Simulation summary

## MgAgAs-type SnAuLu
PW91 results
density of states within about 0.2 eV of the Fermi level: 0.079 states/eV per atom

## ordered Sc₀.₄In₀.₄Al₀.₂N in I4mm, No. 107
PET-OMat-S (machine-learned potential) results
lowest optical phonon at the zone centre (negative if imaginary): -190.3 cm⁻¹

## zinc-blende GaN in F-43m, +1.5% uniaxial strain along [111], other dimensions held
Stillinger-Weber (force field) results
lowest optical phonon at the zone centre (negative if imaginary): 854.6 cm⁻¹

## hcp Cd in P6₃/mmc, No. 194
r²SCAN results
remark: doubtful: it relaxed to a cell whose proportions differ from the given one's by over 8%
volume: 21.9 Å³/atom
measured: volume = 21.59 Å³/atom (diffraction)

## HgCs₂F₄ in I4/mmm, No. 139, biaxially strained by +3% in the (001) plane
LDA results
lowest optical phonon at the zone centre (negative if imaginary): 29.06 cm⁻¹
mean electronic relative permittivity: 2.818

## hcp Ru in P63/mmc, at 8 GPa
WC results
lowest optical phonon at the zone centre (negative if imaginary): 201.2 cm⁻¹

## Rh5B4 in P63/mmc, at 10 GPa
r²SCAN results
lattice constant a: 3.294 Å
lattice constant c: 19.95 Å
density: 9.877 g/cm³
mean distance to the nearest neighbour: 2.107 Å
shortest distance from Rh to its first shell of neighbours: 2.057 Å
longest distance from Rh to its first shell of neighbours: 2.260 Å
measured: Rh5B4 (hexagonal, P63/mmc) at ambient pressure: a = 3.306, c = 20.394 Å, density = 9.6 g/cm³ (theoretical density)

## MnCdSSe in Cm, No. 8, under +2.4% shear between [010] and [001]
HSEsol results
largest spin moment on one atom: 4.400 μB

## MoNbS₂Se₂ in P3m1, No. 156
optB88-vdW results
formation energy: -0.94 eV/atom

## Mg3ZnSe4 in Cm
AM05 results
remark: doubtful: it includes the strain energy of another functional's geometry
formation energy: -1.04 eV/atom

## GaSc₆N₇ in Immm, No. 71, biaxially strained by +0.5% in the (100) plane
GGA-PBEsol results
lattice constant a: 3.135 Å
lattice constant b: 4.489 Å
lattice constant c: 22.00 Å
density: 4.694 g/cm³
mean distance to the nearest neighbour: 2.210 Å
shortest distance from N to its first shell of neighbours: 2.175 Å

## ordered Rb₀.₄K₀.₆Cl in C2/m, No. 12
SevenNet-0 (machine-learned potential) results
volume: 29.9 Å³/atom